{"formula": "USbTe", "sg": "I4/mmm", "xc": "r²SCAN", "computed band gap [eV]": 0.0, "lab value": "USbTe (P4/nmm): band gap 0 eV (a metal, no gap)"}
{"formula": "copper tin antimonide CuSnSb2", "sg": "I-42d", "case": "at 4.5 GPa", "xc": "HSE06", "computed band gap [eV]": 0.0}
{"formula": "Al5N3PAs", "sg": "R3m", "xc": "OFR2", "computed band gap [eV]": 0.0}
{"formula": "strontium palladium chloride SrPdCl6", "sg": "R-3", "xc": "HSE06", "computed band gap [eV]": 2.6}
{"formula": "ε-Au3In", "case": "under biaxial strain of +1.5% in the (001) plane", "xc": "r²SCAN", "computed band gap [eV]": 0.0}
{"formula": "Na2CeN2", "sg": "P-3m1", "xc": "TM", "remark": "doubtful: the cell isn't fully relaxed", "computed band gap [eV]": 1.3}
{"formula": "Nb2PtPd3 intermetallic", "sg": "Pmm2", "case": "under biaxial strain of +1.5% in the (100) plane", "xc": "HSE06", "computed band gap [eV]": 0.0}
{"formula": "hafnium zirconium molybdenum oxide HfZrMo4O16", "sg": "Pm", "case": "under biaxial strain of +1.6% in the (001) plane", "xc": "mBEEF", "computed band gap [eV]": 3.6}
{"formula": "Hf3Ru4Zn", "sg": "R-3m", "xc": "HSE06", "computed band gap [eV]": 0.0}
{"formula": "cubic ScF3", "case": "ε = -3% along [110], all other strain components zero", "xc": "HSE06", "computed band gap [eV]": 8.9}
{"formula": "ZrTiSe2H2Br2", "sg": "R3m", "xc": "GW (G0W0@r²SCAN)", "computed band gap [eV]": 2.4}
{"formula": "Cr2PtB2", "sg": "Immm", "xc": "HSE06", "remark": "not the ground state; doubtful", "computed band gap [eV]": 0.0}
{"formula": "TiTeSe", "sg": "P-3m1", "xc": "r²SCAN+rVV10", "computed band gap [eV]": 0.0}
{"formula": "SrZrSO6", "sg": "P312", "xc": "TASK", "computed band gap [eV]": 4.0}
{"formula": "lithium zinc gallium sulfide LiZn2GaS4", "sg": "I-42m", "case": "under biaxial strain of -2.4% in the (100) plane", "xc": "HSE06", "computed band gap [eV]": 3.8}
{"formula": "CaS2O7", "sg": "P-1", "xc": "PBEsol", "computed band gap [eV]": 5.7}
{"formula": "Ni3Cu intermetallic", "sg": "I4/mmm", "xc": "HSE12s", "computed band gap [eV]": 0.0}
{"formula": "Li2PtH6", "sg": "Fm-3m", "case": "+1% uniaxial strain along [110]", "xc": "HSE06", "computed band gap [eV]": 3.9}
{"formula": "RbAgSiF6", "sg": "P312", "xc": "r²SCAN", "computed band gap [eV]": 3.8}
{"formula": "C6H4S4", "sg": "P2_1/c", "xc": "HSE06+D3(BJ)", "computed band gap [eV]": 2.2}
{"formula": "lithium strontium gold oxide LiSr2AuO4", "sg": "P4/mmm", "case": "under biaxial strain of -2% in the (001) plane", "xc": "HSE06", "computed band gap [eV]": 2.8}
{"formula": "ZrSnSi2O8", "sg": "I-4", "case": "biaxially strained by +3% in the (001) plane, cell otherwise fixed", "xc": "HSE06", "computed band gap [eV]": 4.1}
{"formula": "Sr4P2ClI", "sg": "R-3m", "xc": "HSE06", "computed band gap [eV]": 2.3}
{"formula": "C4H12Cl2PtS2", "sg": "P2_1/c", "xc": "HSE06+D3", "computed band gap [eV]": 4.0}
{"formula": "magnesium copper aluminum telluride MgCuAlTe3", "sg": "Cm", "xc": "N12", "computed band gap [eV]": 1.0}
{"formula": "potassium tantalum aluminum oxide K2TaAlO6", "sg": "Fm-3m", "xc": "HSE06", "computed band gap [eV]": 0.0}
{"formula": "CI4", "sg": "I-42m", "case": "under uniaxial strain of +1.6% in the [110] direction", "xc": "B3LYP", "computed band gap [eV]": 2.4}
{"formula": "rubidium aluminum phosphide RbAlP", "sg": "C2/m", "xc": "MN12-SX", "computed band gap [eV]": 1.6}
{"formula": "PtTe2", "sg": "P21/c", "xc": "LDA", "computed band gap [eV]": 0.0, "lab value": "PtTe2 (1T monolayer, P-3m1): band gap 0.51 eV (monolayer, film, scanning tunneling spectroscopy)"}
{"formula": "Ni5Ag3 intermetallic", "sg": "Fmmm", "case": "under uniaxial strain of -1.2% in the [100] direction", "xc": "r²SCAN", "computed band gap [eV]": 0.0}
{"formula": "zirconium titanium silicide ZrTiSi", "sg": "P4/nmm", "xc": "mBEEF", "computed band gap [eV]": 0.0}
{"formula": "TiVO3", "sg": "R3c", "xc": "r²SCAN+rVV10", "computed band gap [eV]": 0.5}